MACE-MPA-0 (machine-learned potential) gives Co2Ag in P4/mmm a volume of 17.4 Å³ per atom.
rVV10 gives NbW3S7Se in Pm (+2% uniaxial strain along [100]) a density of states within about 0.4 eV of the Fermi level of 0.231 states/eV per atom.
LDA gives YScAlN3 in P3m1 (-2.4% uniaxial strain along [1-100]) a lowest optical phonon at the zone centre (negative if imaginary) of 146.2 cm⁻¹.
PBE predicts that HfZr2NbO8 in Pmm2 (remark: doubtful) has a density of states within about 0.4 eV of the Fermi level of 0.261 states/eV per atom.
LDA predicts that InGa3Se3S in P3m1 (biaxially strained by -0.8% in the (0001) plane) has a computed band gap of 0.81 eV.
PBE predicts that ordered W0.5Mo0.5O3 in Amm2 (remark: doubtful) has a hole mass (harmonic mean over directions) of 1.672 m_e.
PBEsol gives RuGeO4 in Cmmm a density of states within about 0.2 eV of the Fermi level of 0.567 states/eV per atom.
rVV10 predicts that MgSiS3 in Cm (under 1.5 GPa) has a volume of 20.8 Å³ per atom.
PET-OMAD-S (machine-learned potential) predicts that PtCu5 in C2/m (+0.5% uniaxial deformation along [001]) has an energy relative to the unstrained cell of 0.109 meV/atom and a uniaxial stress, positive in tension of 0.586 GPa.
PBE+D3(BJ) gives HfTaSe4 in C2/m (biaxially strained by -3% in the (001) plane) a density of states within about 0.2 eV of the Fermi level of 0.352 states/eV per atom, an energy relative to the unstrained cell of 13.05 meV/atom and a mean in-plane stress, positive in tension of -3.326 GPa.
PBEsol gives TaMoCo6 in P4/mmm (under 5 GPa) a change in volume of -1.685 %.
LDA gives ordered Sn0.5Ge0.5O in P4/nmm ((001) biaxial strain, ε∥ = +1.6%, ε⊥ = 0) a mean electron mass of 0.25 electron masses.
PBE gives MgCdZn2S4 in P3m1 (-1.5% uniaxial deformation along [11-20]) a mean electron mass of 0.18 electron masses.
PBEsol predicts that ordered In0.5Al0.5P in P3m1 has a mean electron mass of 0.37 electron masses.
As measured, NiO (Fm-3m) has a volume of 9.12 Å³/atom (diffraction). vdW-DF2 gives NiO in P4/nmm a volume of 12.1 Å³ per atom.
PBE0@PBE predicts that NaAgBrI in R3m has a computed band gap of 3.75 eV.
PBEsol gives MgSiO3 in R3c (remark: doubtful) an elastic constant C13 of 115.3 GPa.
revPBE+D3 gives ordered Sn0.5Ge0.5O2 in P2_1/c a hole mass (harmonic mean over directions) of 1.574 m_e.
PBEsol gives ordered CdS0.5Te0.5 in P3m1 a lattice constant a of 4.360 Å, a lattice constant c of 14.27 Å, a density of 5.436 g/cm³, a mean distance to the nearest neighbour of 2.624 Å, a shortest distance from Cd to its first shell of neighbours of 2.517 Å and a longest distance from Cd to its first shell of neighbours of 2.825 Å.
Measurements on In0.5Ga0.5Sb (alloy, F-43m) find a band gap of 0.43 eV. r²SCAN+D4 gives ordered In0.5Ga0.5Sb in Ima2 (remark: doubtful: so small a gap may close between the k-points) a computed band gap of 0.03 eV.
PBE predicts that HfTi2V2N5 in R3m (biaxially strained by +1.6% in the (0001) plane) has a volume of 9.8 Å³ per atom.
PBEsol predicts that RuPd2NiSi4 in Pm has a computed band gap of 0.00 eV.
LDA predicts that CrMo3N2 in C2/m has a density of 9.214 g/cm³, a mean distance to the nearest neighbour of 2.008 Å, a lattice constant a of 8.932 Å, a lattice constant b of 4.134 Å, a lattice constant c of 8.034 Å and a β of the conventional cell of 116.6 °.
PBEsol predicts that VH2 in Fm-3m (fixed TiH2 cell) has a mean Fermi velocity of 3.010 10⁵ m/s, a shear modulus (Hill average) of 75.88 GPa, a Young's modulus (Hill average) of 181.5 GPa, an elastic constant C11 of 203.0 GPa, an elastic constant C12 of 47.72 GPa and an elastic constant C44 of 74.73 GPa.